SevenNet-0 (machine-learned potential) gives Ag8TeF6 in R-3 an elastic stiffness coefficient c44 of 15.46 GPa, a Voigt-Reuss-Hill Poisson ratio ν_VRH of 0.393, a longitudinal wave velocity of the polycrystalline aggregate of 3.099 km/s, a transverse sound velocity v_t of the polycrystalline aggregate of 1.301 km/s and a Debye temperature from elastic constants of 172.9 K.
DFT-r2SCAN gives Ni7Cu in Fm-3m (on the lattice of Ni7Ag) a density of electronic states g(E) within roughly 0.2 eV on either side of the Fermi level of 1.173 states/eV per atom, a degree of spin polarisation around E_F of -77.22 % and a max. atomic spin moment m_s of 0.834 μ_B.
PBEsol+DMFT gives Ti2IrAl5 in C222 a largest long-lived d-shell local moment in the paramagnetic state of 0.138 μ_B, a maximum short-time (τ = 0) d-shell moment of 1.627 μ_B and a QP mass enhancement of 1.095.
PET-OMat-S (machine-learned potential) predicts that VTaO4 in F222 (remark: not the ground state) has a G_VRH of 60.47 GPa, an E_VRH of 162.4 GPa, a highest Gamma-point phonon wavenumber of the calculated cell of 885.0 cm^-1, a Voigt-Reuss-Hill Poisson ratio ν_VRH of 0.343, a longitudinal wave velocity of the polycrystalline aggregate of 6.279 km/s and a transverse sound velocity v_t of the polycrystalline aggregate of 3.072 km/s.
PET-MAD-S 1.6 (machine-learned potential) gives OsGe in P213 an atomic volume of 15 Å³ per atom.
DFT-r2SCAN predicts that SnTi3CGe3 in P3m1 has an atomic volume of 19 Å³ per atom.
DFT-PBEsol gives TiMoSi2 in Pmn2_1 a formation energy from the elements of -0.6 eV atom⁻¹.
DFT-HSE06 predicts that BaCa2Br6 in P-31m (+1.2% axial strain in the [0001] direction) has an atomic volume of 38 Å³ per atom.
DFT-HSE06 predicts that CGe3Si8 in P3m1 has a calculated energy gap of 0.0 eV.
DFT-HSE06 gives InBiS2 in P2/c (at the lattice parameters of AlBiS2) a calculated energy gap of 0.0 eV.
DFT-HSE06 gives Mg3NiO4 in Pm-3m (-1.5% axial strain in the [110] direction) a total magnetic moment per atom of 0.0 μ_B/atom.
DFT-PBEsol predicts that YNiSb in F-43m has a crystal density of 7.253 g/cc, a mean distance to the closest neighbouring atom of 2.716 Å, an a-axis lattice constant of 6.272 Å and a mean distance between the yttrium site and the 4 closest atoms of 2.716 Å. As measured, it has a = 6.312 Å (diffraction).
DFT-PBEsol predicts that WFe2Ni in P4/mmm (under 5 GPa pressure) (remark: without LO-TO splitting) has a highest Γ-point phonon frequency of 298 cm^-1.
DFT-HSE06 gives V6WO12 in R-3 an atomic volume of 10 Å³ per atom.
SevenNet-0 (machine-learned potential) predicts that V3Cr4W5 in Imm2 has a transverse sound velocity v_t of the polycrystalline aggregate of 1.829 km/s and a Debye temperature from elastic constants of 256.6 K.
HSE06+BSE gives AlB7N8 in P3m1 (biaxially strained by +0.5% in the (0001) plane) an E_b (lowest direct exciton) of 0.823 eV, a first bright exciton energy E_X of 5.389 eV and a refractive index at 589 nm including excitonic effects of 2.153.
PET-OMat-S (machine-learned potential) predicts that ordered Mg0.25Zn0.75O in P-4m2 (biaxially strained by +2% in the (001) plane) has an atomic volume of 12 Å³ per atom.
DFT-PBEsol predicts that Zr4CN3 in R-3m (+3% shear, axes [0001] and [1-100]) has a density of electronic states g(E) within roughly 0.2 eV on either side of the Fermi level of 0.295 states/eV per atom, a strain energy E_s of 6.375 meV/atom and a shear stress component of 5.665 GPa.
MACE-MPA-0 (machine-learned potential) gives MgB2SiN4 in I-42m a lowest zone-center optical phonon frequency (negative if imaginary) of 338.3 cm^-1.
DFT-r2SCAN gives Nb3Co2Cu in P-3m1 an atomic volume of 14 Å³ per atom.
DFT-r2SCAN predicts that Hf2NiAu in P4mm has a formation energy from the elements of -0.4 eV atom⁻¹.
DFT-r2SCAN predicts that Hf2IrCo3 in R-3m has a calculated energy gap of 0.0 eV.
DFT-r2SCAN gives Zr3TaC in Pm-3m an atomic volume of 19 Å³ per atom.
DFT-r2SCAN gives Ga3N2As in P3m1 (biaxially strained by -1% in the (10-10) plane) an atomic volume of 14 Å³ per atom.
DFT-HSE06 predicts that VPd in P4/nmm has a density of electronic states g(E) within roughly 0.4 eV on either side of the Fermi level of 0.716 states/eV per atom.
DFT-r2SCAN gives ScTi2N3 in Immm a density of electronic states g(E) within roughly 0.2 eV on either side of the Fermi level of 0.347 states/eV per atom, a direction-averaged ω_p of 6.063 eV and a direction-averaged ρλ of 8.883 10⁻¹⁶ Ω m².
DFT (LDA) predicts that Ba6PtAg in Amm2 (remark: doubtful: it relaxed to a cell whose proportions differ from the given one's by over 8%) has a formation energy from the elements of -0.3 eV atom⁻¹.
MACE-MPA-0+D3(BJ) (machine-learned potential) predicts that Ir3P3I5Cl in P31m has an atomic volume of 25 Å³ per atom.
DFT-PBEsol gives SbSeO in I4/mmm an atomic volume of 19 Å³ per atom.
PET-OMat-S (machine-learned potential) gives BeCdPb2Bi4 in I-4 a formation energy from the elements of 0.2 eV atom⁻¹.
DFT (LDA) predicts that Zn6Se2TeS3 in P1 (remark: doubtful: it includes the strain energy of another functional's geometry) has a formation energy from the elements of -0.7 eV atom⁻¹.
PET-MAD-S 1.6+D3(BJ) (machine-learned potential) predicts that SnPtS2Se2 in C2/m (+0.8% axial strain in the [001] direction) has a strain energy E_s of 0.506 meV/atom and a tension-positive uniaxial stress of 0.905 GPa.